First-principles data

| Crystal | Space group | System | Method | Remark | Result | experiment |
|---|---|---|---|---|---|---|
| rock-salt BaS | Fm-3m | - | r2SCAN meta-GGA | - | shear modulus (Hill average) 25.92 GPa; Young's modulus (Hill average) 65.12 GPa; elastic constant C11 98.45 GPa; elastic constant C12 17.61 GPa; elastic constant C44 19.10 GPa | - |
| ScInO3 | R-3 | - | DFT (PBEsol) | - | volume 13.1 Å³/atom | - |
| Cr3Rh13 | Amm2 | at 8 GPa | mBEEF | doubtful | largest spin moment on one atom 2.544 μB | - |
| Ta2W3Co4 | P-3m1 | - | r2SCAN meta-GGA | - | density of states within about 0.2 eV of the Fermi level 0.611 states/eV per atom; spin polarisation near the Fermi level -3.16 %; largest spin moment on one atom 1.874 μB | - |
| Ta2Ru5Co | P4/mmm | +1.5% (100) biaxial strain | r2SCAN meta-GGA | - | density of states within about 0.2 eV of the Fermi level 1.099 states/eV per atom; energy relative to the unstrained cell 6.740 meV/atom; mean in-plane stress, positive in tension 4.991 GPa | - |
| Sc4GeAsTe2 | P2/m | - | DFT (PBEsol) | - | density of states within about 0.2 eV of the Fermi level 0.327 states/eV per atom; shear modulus (Hill average) 48.11 GPa; Young's modulus (Hill average) 119.6 GPa; Poisson's ratio (Hill average) 0.243; longitudinal speed of sound in a polycrystal 5.105 km/s; transverse speed of sound in a polycrystal 2.974 km/s | - |
| CS14 | R-3m | at 0.5 GPa | rev-vdW-DF2 | - | hole mass (harmonic mean over directions) 2.833 m_e | - |
| Fe5Ga4Si | P4/mmm | - | BEEF-vdW | doubtful: it includes the strain energy of another functional's geometry | formation energy -0.10 eV/atom | - |
| Na4Cd4P2BiSb | Pm | - | BEEF-vdW | - | volume 26.7 Å³/atom | - |
| La2LuAlO6 | I4/m | - | MACE-MPA-0+D3(BJ) (machine-learned potential) | without LO-TO splitting | highest zone-center phonon 727 cm-1 | - |
| cubic YOH | F-43m | - | RPA@r²SCAN | doubtful: it includes the strain energy of another functional's geometry | formation energy -2.52 eV/atom | - |
| PbSnZnSe3 | I4mm | - | r2SCAN meta-GGA | - | density of states within about 0.2 eV of the Fermi level 0.078 states/eV per atom | - |
| TiRuRhIn | F-43m | - | MS1 | - | density of states within about 0.2 eV of the Fermi level 0.128 states/eV per atom | - |
| CdSc2Zr | P4/mmm | +2.25% (001) biaxial strain, out-of-plane dimension fixed | HSE06 hybrid DFT | - | density of states within about 0.2 eV of the Fermi level 0.549 states/eV per atom; mean Fermi velocity 3.648 10⁵ m/s | - |
| HfTaTeSSe2 | C2/m | +1.6% (010) biaxial strain | r²SCAN+D3(BJ) | - | longest distance from Te to its first shell of neighbours 2.844 Å; strain normal to the (010) plane -0.357 % | - |
| alpha-N | Pa-3 | started as P213 | DFT-LDA | - | volume 17.1 Å³/atom | - |
| CO2 | P42/mnm | started as P41212 | MACE-MPA-0+D3(BJ) (machine-learned potential) | doubtful: it relaxed to a cell whose proportions differ from the given one's by over 8% | volume 17.1 Å³/atom | CO2 (Pa-3): volume 14.82 Å³/atom (150 K, diffraction) |
| MgMnRu4Ga2 | P4/mmm | P4/mmm order with 67% unlike pairs | OFR2 | - | density of states within about 0.4 eV of the Fermi level 0.812 states/eV per atom; spin polarisation near the Fermi level 10.71 %; largest spin moment on one atom 2.578 μB | - |
| Ga5N3As2 | R3m | - | SG4 | - | calculated band gap 0.00 eV | - |
| Al2MoC2 | P-6m2 | - | PET-OMAD-S (machine-learned potential) | without LO-TO splitting | highest zone-center phonon 660 cm-1 | - |
| MgZr3Ir2NiIn2 | Amm2 | - | HSE06 hybrid DFT | - | density of states within about 0.2 eV of the Fermi level 0.434 states/eV per atom | - |
| Bi2S2Se | R-3m | - | DFT-LDA | - | formation energy -0.45 eV/atom | - |
| Zr4N2O5 | I4cm | - | r2SCAN meta-GGA | - | lowest optical phonon at the zone centre (negative if imaginary) 129.2 cm⁻¹; mean electronic relative permittivity 5.976; long-wavelength refractive index (mean over directions) 2.445; birefringence (extraordinary less ordinary index) -0.002 | - |
| SmScSi | I4/mmm | -1.2% (100) biaxial strain | SevenNet-l3i5 (machine-learned potential) | - | volume 23.6 Å³/atom | unstrained SmScSi (I4/mmm): volume 23.48 Å³/atom (diffraction) |
| BaV3O8 | C2/m | -1% biaxial strain in the (001) plane | PET-OMat-S (machine-learned potential) | - | energy relative to the unstrained cell 1.082 meV/atom; mean in-plane stress, positive in tension -1.045 GPa | - |
| Mo3Co3Ru2 | Pmm2 | - | MN15-L | - | spin polarisation near the Fermi level -45.18 %; largest spin moment on one atom 2.183 μB | - |
| Ga2InPAs2 | Imm2 | - | PET-OMAD-S (machine-learned potential) | - | volume 23.5 Å³/atom | - |
| TiWAl10 | P312 | - | r2SCAN meta-GGA | - | density of states within about 0.4 eV of the Fermi level 0.372 states/eV per atom; spin polarisation near the Fermi level -22.21 % | - |
| TiVSn2S8 | P-3m1 | -3.6% (0001) biaxial strain | DFT-LDA | - | density of states within about 0.4 eV of the Fermi level 0.310 states/eV per atom; spin polarisation near the Fermi level 36.50 %; largest spin moment on one atom 0.972 μB | - |
| Sc3Ga2Al2N7 | R3m | [11-20] axis strained uniaxially by -1.2% | HSE06 hybrid DFT | - | calculated band gap 1.80 eV | - |
| NbWMn4 | P-3m1 | +1% (0001) biaxial strain | PET-MAD-S 1.6 (machine-learned potential) | - | volume 12.6 Å³/atom | - |
| Mo2W3Ni | Amm2 | at 8 GPa | HSE06 hybrid DFT | - | volume 14.6 Å³/atom | - |